* TaPd5Zn4 (#123): DFT-LDA cell volume per atom 13.6 Å3/atom
* Ag2AuIn4 (#12): MS-PBEl cell volume per atom 22.9 Å3/atom
* Mn2Mo2Cr3Ru (Pmmm), at 3 GPa: MACE-MPA-0 (machine-learned potential) cell volume per atom 13.3 Å3/atom
* PdNiAu6 (#139), +2% biaxial strain in the (001) plane: EAM (force field) cell volume per atom 16.1 Å3/atom
* Mg2CoAl (P63/mmc): HISS cell volume per atom 16.2 Å3/atom
* Ca2MnI6 (#162), at 2 GPa: DFT-LDA cell volume per atom 32.2 Å3/atom
* PbBr2 (#166): rev-vdW-DF2 cell volume per atom 35.4 Å3/atom [observed: PbBr2 (Pnma): volume = 30.32 Å³/atom (diffraction)]
* Au5InS4 (#2): PET-OMat-S (machine-learned potential) cell volume per atom 23.5 Å3/atom
* KUF6 (#148): SevenNet-l3i5 (machine-learned potential) cell volume per atom 18.1 Å3/atom
* YGa2 (#191): GGA-PBEsol cell volume per atom 20.2 Å3/atom [observed: volume = 21.05 Å³/atom (diffraction)]
* C4H5BrN2O (P-1), at 3 GPa: DFT-LDA cell volume per atom 8.8 Å3/atom [observed: C4H5BrN2O (P-1) at ambient pressure: volume = 11.53 Å³/atom (293 K, diffraction)]
* Al4BP5 (#119): MACE-MPA-0 (machine-learned potential) cell volume per atom 18.9 Å3/atom